{"formula": "K3Ta2AsS11", "sg": "Cc", "xc": "r²SCAN0", "calculated Eg^dir [eV]": 3.78, "observed": "optical gap 2.21 eV (powder, electronic absorption spectroscopy)"}
{"formula": "SrIn2As2", "sg": "P63/mmc", "xc": "PBE+D3", "atomic volume [Å3/atom]": 28.2}
{"formula": "antifluorite magnesium germanide", "sg": "Fm-3m", "xc": "PBE0", "G (polycrystalline average) [GPa]": 48.2, "polycrystalline Young's modulus E [GPa]": 112, "effective isotropic Poisson ratio": 0.161, "stiffness matrix element C11 [GPa]": 121, "stiffness matrix element C12 [GPa]": 22.0, "stiffness matrix element C13 [GPa]": 22.0, "observed": "shear modulus 46.9 GPa (single crystal, isotropic average of measured single-crystal elastic constants), C11 117.9 GPa (sound velocities), C12 23 GPa"}
{"formula": "tetragonal sodium tetrahydroborate", "sg": "P42/nmc", "xc": "AM05", "calculated electronic band gap [eV]": 6.17}
{"formula": "L21 Pd2ZrAl", "xc": "vdW-DF-cx", "atomic volume [Å3/atom]": 16.4}
{"formula": "NaInO2 (sodium indate)", "sg": "R-3m", "xc": "PBE0", "calculated Eg^dir [eV]": 4.39, "observed": "band gap 3.9 eV (rhombohedral delafossite, powder, diffuse reflectance spectroscopy)"}
{"formula": "beryllonite (sodium beryllium phosphate)", "sg": "P21/c", "xc": "HSE06 hybrid DFT", "static relative permittivity": 6.7}
{"formula": "Ir2S3", "sg": "Pbcn", "xc": "HSE06 hybrid DFT", "lattice parameter a [Å]": 8.448, "b lattice parameter [Å]": 5.999, "unit-cell edge length c [Å]": 6.142}
{"formula": "Cr3B4", "sg": "Immm", "xc": "r²SCAN+D4", "atomic volume [Å3/atom]": 8.0, "observed": "volume 8.20 Å³/atom (diffraction)"}
{"formula": "CrC6O6 (hexacarbonylchromium)", "sg": "Pnma", "xc": "MS2", "lattice parameter a [Å]": 12.053, "b lattice parameter [Å]": 11.269, "unit-cell edge length c [Å]": 6.443, "observed": "a = 11.769, b = 11.092, c = 6.332 Å (diffraction, on the paper's own axes)"}
{"formula": "Cs3Sb2Br9 (cesium antimony bromide)", "sg": "P-3m1", "xc": "r2SCAN meta-GGA", "atomic volume [Å3/atom]": 38.6, "observed": "volume 37.80 Å³/atom (diffraction)"}
{"formula": "Tl2Hg3Se4", "sg": "C2/c", "xc": "SCAN", "atomic volume [Å3/atom]": 29.0, "observed": "volume 27.26 Å³/atom (293 K, diffraction)"}